At the DFT-r2SCAN level, ThGeTe [I4/mmm] shows a total magnetic moment per atom of 0.00 Bohr magnetons per atom.

According to r²SCAN+rVV10, potassium scandium telluride (KSc$_3$Te$_4$) [No. 166] has a total magnetic moment per atom of 0.00 Bohr magnetons per atom.

At the DFT-r2SCAN level, titanium mercury carbide (Ti$_3$HgC$_2$) [No. 194] shows a formation energy of -0.81 eV per atom.

At the DFT-r2SCAN level, Cs$_3$SbO$_4$ [No. 62] shows a formation energy of -1.71 eV per atom.

At the r²SCAN+rVV10 level, copper indium zirconium sulfide (CuInZrS$_3$) [No. 63] shows a total magnetic moment per atom of 0.00 Bohr magnetons per atom.

According to DFT-r2SCAN, barium ruthenium oxide (BaRuO$_3$) [No. 150] has a total magnetic moment per atom of 0.00 Bohr magnetons per atom. Experimentally, BaRuO3 (3C cubic perovskite, Pm-3m) has a saturation moment per atom of 0.16 μB.

According to DFT-r2SCAN, scandium rhenium oxide (Sc$_5$Re$_2$O$_{12}$) [No. 12] has a formation energy of -3.07 eV per atom.

At the DFT-HSE06 level, K$_3$Sr$_2$Ca$_2$Bi$_3$F$_{20}$ [No. 141] shows a theoretical E$_g$ of 6.05 eV.